Formula; Space group; System; expt.; Functional; Remark; Result
PrBiSe3; Cmcm, No. 63; -; -; DFT-PBEsol; -; "density 7.209 g/cm3; average nearest-neighbor distance 2.885 Å; unit cell dimension a 4.057 Å; lattice parameter b 13.42 Å; c-axis length 9.930 Å; ⟨d⟩ from the Bi site to its 6 NNs 2.904 Å"
Pt8Pb; I4/mmm, No. 139; -; -; DFT-r2SCAN; -; "density 20.25 g/cm3; average nearest-neighbor distance 2.794 Å; unit cell dimension a 8.486 Å; c-axis length 4.027 Å; ⟨d⟩ from the Pb site to its 12 NNs 2.858 Å"
BaYCuS2Te; Cmcm, No. 63; -; -; DFT-PBEsol; -; "density 5.057 g/cm3; average nearest-neighbor distance 2.567 Å; unit cell dimension a 4.051 Å; lattice parameter b 14.36 Å; c-axis length 10.87 Å; ⟨d⟩ from the Y site to its 10 NNs 3.064 Å"
Cd4SSe2Te; P4/mmm, No. 123; -; -; DFT-r2SCAN; -; "density 6.710 g/cm3; average nearest-neighbor distance 2.744 Å; unit cell dimension a 4.073 Å; c-axis length 11.45 Å; ⟨d⟩ from the Cd site to its 6 NNs 2.874 Å"
SnSe3; P4/nmm, No. 129; -; -; DFT-r2SCAN; -; "density 5.617 g/cm3; average nearest-neighbor distance 2.757 Å; unit cell dimension a 3.857 Å; c-axis length 14.14 Å; ⟨d⟩ from the Se site to its 6 NNs 3.055 Å"
GdNiO2; P4/mmm; -; -; DFT-PBEsol; -; "density 8.946 g/cm3; average nearest-neighbor distance 2.050 Å; unit cell dimension a 3.816 Å; c-axis length 3.161 Å; ⟨d⟩ from the Gd site to its 8 NNs 2.478 Å"
Hg2Ge2As3P; C2, No. 5; -; -; DFT-r2SCAN; -; "density 6.761 g/cm3; average nearest-neighbor distance 2.438 Å; unit cell dimension a 12.67 Å; lattice parameter b 5.926 Å; c-axis length 5.898 Å; β angle of the conventional unit cell 117.1 °"
LaNd2SnO; P4/mmm, No. 123; -; -; DFT-PBEsol; -; "density 7.925 g/cm3; average nearest-neighbor distance 2.644 Å; unit cell dimension a 4.859 Å; c-axis length 4.989 Å; ⟨d⟩ from the Nd site to its 2 NNs 2.429 Å"
Au6CdSb; Pmm2, No. 25; -; -; DFT-PBEsol; -; "density 16.19 g/cm3; average nearest-neighbor distance 2.914 Å; unit cell dimension a 4.734 Å; lattice parameter b 5.980 Å; c-axis length 5.130 Å; ⟨d⟩ from the Sb site to its 12 NNs 2.972 Å"
TiNi6Ga; P4/mmm, No. 123; -; -; DFT-r2SCAN; -; "density 8.707 g/cm3; average nearest-neighbor distance 2.500 Å; unit cell dimension a 3.568 Å; c-axis length 7.035 Å; ⟨d⟩ from the Ti site to its 12 NNs 2.518 Å"
Fe2MnNi4; Imm2, No. 44; -; -; DFT-PBEsol; doubtful; "density 9.011 g/cm3; average nearest-neighbor distance 2.449 Å; unit cell dimension a 2.456 Å; lattice parameter b 3.504 Å; c-axis length 17.19 Å; ⟨d⟩ from the Mn site to its 12 NNs 2.462 Å"
Fe6TlSn; P4/mmm, No. 123; no spin; -; DFT-PBEsol; -; "density 11.03 g/cm3; average nearest-neighbor distance 2.584 Å"
TaNbB4; Cmmm, No. 65; -; -; DFT-r2SCAN; -; "density 9.567 g/cm3; average nearest-neighbor distance 2.001 Å; unit cell dimension a 6.188 Å; lattice parameter b 10.72 Å; c-axis length 6.640 Å"
Bi2SeO6; Cmce, No. 64; -; -; DFT-r2SCAN; -; "density 8.774 g/cm3; average nearest-neighbor distance 2.019 Å; unit cell dimension a 5.289 Å; lattice parameter b 16.00 Å; c-axis length 5.303 Å; ⟨d⟩ from the Se site to its 6 NNs 1.863 Å"
Ba3Sr3Zn2CdGe3; Imm2, No. 44; -; -; DFT-r2SCAN; -; "density 5.005 g/cm3; average nearest-neighbor distance 3.423 Å; unit cell dimension a 5.623 Å; lattice parameter b 16.88 Å; c-axis length 7.942 Å; ⟨d⟩ from the Ge site to its 8 NNs 3.443 Å"
CaLa3Ni2Si2; P1, No. 1; -; -; DFT-r2SCAN; -; "density 5.487 g/cm3; average nearest-neighbor distance 2.543 Å; unit cell dimension a 6.782 Å; lattice parameter b 6.869 Å; c-axis length 9.416 Å; ⟨d⟩ from the Ni site to its 2 NNs 2.277 Å"
LaIrSbO6; P-31m; -; -; DFT-r2SCAN; -; "density 7.189 g/cm3; average nearest-neighbor distance 2.040 Å; unit cell dimension a 5.299 Å; c-axis length 10.43 Å"
TaW2; Fd-3m, No. 227; -; -; DFT-r2SCAN; -; "density 17.52 g/cm3; average nearest-neighbor distance 2.791 Å; unit cell dimension a 7.465 Å; ⟨d⟩ from the W site to its 6 NNs 2.639 Å"
Cr3NiP4; Cc, No. 9; -; -; DFT-PBEsol; -; "density 5.944 g/cm3; average nearest-neighbor distance 2.268 Å; unit cell dimension a 6.122 Å; lattice parameter b 10.47 Å; c-axis length 6.641 Å; β angle of the conventional unit cell 117.3 °"
C10F8; P2_1/c, No. 14; -; -; r²SCAN+D3(BJ); -; "density 2.090 g/cm3; average nearest-neighbor distance 1.339 Å; unit cell dimension a 8.957 Å; lattice parameter b 6.120 Å; c-axis length 8.724 Å; β angle of the conventional unit cell 115.3 °"
HfSi4C3Ge2; Imm2, No. 44; -; -; r²SCAN+rVV10; -; "density 5.389 g/cm3; average nearest-neighbor distance 2.012 Å; unit cell dimension a 3.141 Å; lattice parameter b 3.308 Å; c-axis length 28.00 Å; ⟨d⟩ from the Hf site to its 2 NNs 2.142 Å"
TaCoPd6; P-6m2, No. 187; -; -; DFT-r2SCAN; -; "density 12.38 g/cm3; average nearest-neighbor distance 2.727 Å; unit cell dimension a 5.525 Å; c-axis length 4.458 Å; ⟨d⟩ from the Co site to its 12 NNs 2.744 Å"
TiAg; P4/mmm, No. 123; -; a = 2.902, c = 4.077 Å (diffraction); DFT-r2SCAN; -; "density 7.710 g/cm3; average nearest-neighbor distance 2.803 Å; unit cell dimension a 2.803 Å; c-axis length 4.270 Å; ⟨d⟩ from the Ag site to its 12 NNs 2.876 Å"
IrRu7; Fm-3m, No. 225; -; -; DFT-PBEsol; -; "density 13.90 g/cm3; average nearest-neighbor distance 2.668 Å; unit cell dimension a 7.547 Å; ⟨d⟩ from the Ru site to its 12 NNs 2.668 Å"